Simulation summary

MgZn5O6 (Cm), biaxially strained by -0.8% in the (001) plane by DFT-PBE → electron effective mass 0.18 m₀
La3GeN3O2 (Fmm2) by revTPSS → electron effective mass 0.82 m₀
ZrMoN2 (R-3m) by PET-OMat-S (machine-learned potential) → lowest ω_opt(Γ) (< 0 if imaginary) 95.97 cm⁻¹
InB5N6 (Cm) by LAK (remark: doubtful) → direction-averaged hole mass mh (harmonic mean) 1.162 m₀
InAs (Pa-3) by revPBE (remark: without LO-TO splitting) → top zone-centre optical mode 201 cm⁻¹ [measured: InAs (zinc blende, F-43m): highest zone-centre phonon = 218.7 cm⁻¹ (300 K, micro-Raman backscattering)]
Sr2CaTi2O7 (I4mm), sheared by +1.5% between the [001] and [110] axes by DFT-PBE (remark: doubtful: the cells may differ in a second way, such as a distortion that only some of them made, so their differences needn't come from the stated change) → electron effective mass 0.65 m₀
Pt2Ni6GeSi7 (Pm), at 10 GPa by DFT (r2SCAN) → electronic DOS in a window of about ±0.4 eV centered on the Fermi energy 0.257 states/eV per atom
manganese dioxide (P4_2nm), at 8 GPa by DFT (r2SCAN) → a-axis length 4.341 Å, unit cell dimension c 2.837 Å, D_calc 5.401 g/cm3, nearest-neighbor distance averaged over all atoms 1.846 Å, distance from manganese to the closest atom in its first coordination shell 1.846 Å, distance from manganese to the furthest atom in its first coordination sphere 1.870 Å [measured: MnO2 (pyrolusite, P42/mnm) at ambient pressure: density = 5 g/cm³ (specific gravity)]
WMoSTe3 (P3m1), under biaxial strain of +2.4% in the (0001) plane, other dimensions fixed by rev-vdW-DF2 → calculated band gap Eg 0.0 eV
tungsten ditelluride (R3m) by DFT (LDA) → calculated band gap Eg 0.9 eV [measured: WTe2 (Pmn21): band gap = 0.07 eV (nanostructure, 1 layer, micro-focus laser ARPES at 30-40 K)]
PbGeSTe (R3m) by DFT-PBEsol → lowest ω_opt(Γ) (< 0 if imaginary) 61.76 cm⁻¹
SrCdSn2 (Amm2), in the unit cell of CaCdSn2 by DFT-PBEsol → nearest-neighbor distance averaged over all atoms 2.976 Å, mean Sr-site bond distance (CN = 9) 3.330 Å